C2H6Se2 (P212121) was studied in vdW-DF2 (remark: doubtful), where its effective mass of electrons equals 0.98 m₀.

Within DFT-PBEsol, Cs2Li2NiPdSe4 (Pmm2) is found to have an effective mass of electrons of 0.64 m₀.

La4Al3InO12 (P-1) was studied in DFT-r2SCAN, where its effective mass of electrons equals 1.43 m₀.

Within DFT (LDA), CaGeCl4 (C2/m) (on the lattice of CaSnCl4) (remark: doubtful) is found to have an effective mass of electrons of 0.82 m₀.

Within DFT (LDA), CHCl3 (P63) (at 3 GPa) is found to have an effective mass of electrons of 1.11 m₀.

Within DFT-r2SCAN, Ti4IrRh3As4 (P-43m) is found to have an effective mass of electrons of 0.62 m₀.

Within PBEsol+D3(BJ), CsHgN3O6 (R3) (-1.5% biaxial strain in the (0001) plane) is found to have an effective mass of electrons of 0.36 m₀.

Within DFT-HSE06, rock-salt zinc monoxide is found to have an effective mass of electrons of 0.22 m₀. In experiments on ZnO (P63mc), the electron mass is 0.3 m_e.

CdMgS2 (I-42d) was studied in DFT-PBEsol, where its effective mass of electrons equals 0.21 m₀.

In2Ga3P4As (Cm) was studied in vdW-DF-cx, where its effective mass of electrons equals 0.07 m₀.

Within DFT-PBEsol, Sn7SSe5Te (R3m) (remark: doubtful: the gap is so narrow that the bands may be inverted) is found to have an effective mass of electrons of 0.11 m₀.

Within DFT-r2SCAN, PbMg2Se2Te (P3m1) is found to have an effective mass of electrons of 0.27 m₀.